Simulation summary

Within MS0, InGaY4P6 (Cm) (remark: doubtful: it includes the strain energy of another functional's geometry) is found to have a formation enthalpy of -0.97 eV per atom. Within SOGGA, MgCdB4C4 (P2/m) is found to have a formation enthalpy of 0.13 eV per atom. Within HSE06 hybrid DFT, Nb3Se (Pm-3n, cubic) is found to have a formation enthalpy of -0.28 eV per atom. AgAlC4N4 (P-43m, cubic) was studied in r2SCAN meta-GGA, where its formation enthalpy equals 0.24 eV per atom. Within BEEF-vdW, Pb3MgS4 (R-3m, rhombohedral) is found to have a formation enthalpy of -0.81 eV per atom. As measured, BP (F-43m) has a formation enthalpy of -29 kcal/mol (cubic, 295 K, from violet phosphorus). zinc-blende boron monophosphide (F-43m, cubic) was studied in DFT-LDA, where its formation enthalpy equals -0.46 eV per atom. Hf3NbRh2 (P4/mmm, tetragonal) was studied in r2SCAN meta-GGA, where its formation enthalpy equals -0.61 eV per atom. Within WC, dicalcium germanate (Fddd, orthorhombic) (remark: doubtful: it includes the strain energy of another functional's geometry) is found to have a formation enthalpy of -2.63 eV per atom. Within PET-OMat-S (machine-learned potential), ScRhNiZn (F-43m, cubic) is found to have a formation enthalpy of -0.59 eV per atom. Within LAK, CoCuSn4 (P4/mmm, tetragonal) is found to have a formation enthalpy of 0.22 eV per atom. NaYAs2O7 (C2, monoclinic) was studied in DFT (PBEsol), where its formation enthalpy equals -2.02 eV per atom. Within DFT (PBEsol), Ta2Nb2Co4Si3Ge (I-42m) is found to have a formation enthalpy of -0.66 eV per atom. Within optB88-vdW, Ta2NbRh9 (P-3m1, trigonal) (remark: doubtful: it includes the strain energy of another functional's geometry) is found to have a formation enthalpy of -0.57 eV per atom. Within DFT (PBEsol), Hf2SbS (R3m, rhombohedral) is found to have a formation enthalpy of -0.96 eV per atom. Within MACE-MPA-0 (machine-learned potential), Sn3Ge8C (P3m1, trigonal) is found to have a formation enthalpy of 0.29 eV per atom. Experimentally, ZrB2 (P6/mmm) has a formation enthalpy of -326.6 kJ/mol (AlB2 type (C32)). Within PET-OMat-S (machine-learned potential), AlB2-type zirconium boride (P6/mmm, hexagonal) is found to have a formation enthalpy of -0.99 eV per atom. Within mBEEF, tetragonal zircon bismuth vanadium tetraoxide (I41/amd, tetragonal) is found to have a formation enthalpy of -2.11 eV per atom. LaTiN2 (P4/mmm, tetragonal) was studied in RPA@r²SCAN, where its formation enthalpy equals -1.31 eV per atom. Within DFT (PBEsol), Cs2SrCaH6 (Fm-3m, cubic) is found to have a formation enthalpy of -0.41 eV per atom. NaKAuAs (Ama2, orthorhombic) was studied in HSE06 hybrid DFT, where its formation enthalpy equals -0.52 eV per atom. Pb3CdS2Se2 (R3m, rhombohedral) was studied in SCAN+rVV10 (remark: doubtful: it includes the strain energy of another functional's geometry), where its formation enthalpy equals -0.59 eV per atom. BaCaSe6 (Amm2) was studied in DFT (PBEsol), where its formation enthalpy equals -0.89 eV per atom. In experiments on ZrPd3 (P63/mmc), the formation enthalpy is -337.6 kJ/mol (powder, direct synthesis calorimetry). Within HSE06 hybrid DFT, ZrPd3 (I4/mmm, tetragonal) is found to have a formation enthalpy of -0.95 eV per atom. V3Cr (Immm, orthorhombic) was studied in RPA@r²SCAN, where its formation enthalpy equals -0.04 eV per atom. Within r2SCAN meta-GGA, Hf4Al2CB (P-3m1, trigonal) is found to have a formation enthalpy of -0.60 eV per atom. Within HSE06 hybrid DFT, AgCu2Pt (I-4m2) (remark: doubtful: it includes the strain energy of another functional's geometry) is found to have a formation enthalpy of -0.05 eV per atom. Ca2Ta2O7 (Fd-3m) was studied in r2SCAN meta-GGA, where its formation enthalpy equals -3.31 eV per atom. SrCaIn2Sn8 (C2/m, monoclinic) was studied in DFT-LDA, where its formation enthalpy equals -0.32 eV per atom. KLiSnS2 (C2/m, monoclinic) was studied in r2SCAN meta-GGA, where its formation enthalpy equals -1.11 eV per atom. Within DFT (PBEsol), Ta2CSi (Pmn21, orthorhombic) is found to have a formation enthalpy of -0.42 eV per atom. CaZnO2 (R-3m) was studied in r2SCAN meta-GGA, where its formation enthalpy equals -2.27 eV per atom. SrAg2Te2 (P-3m1) was studied in WC, where its formation enthalpy equals -0.71 eV per atom.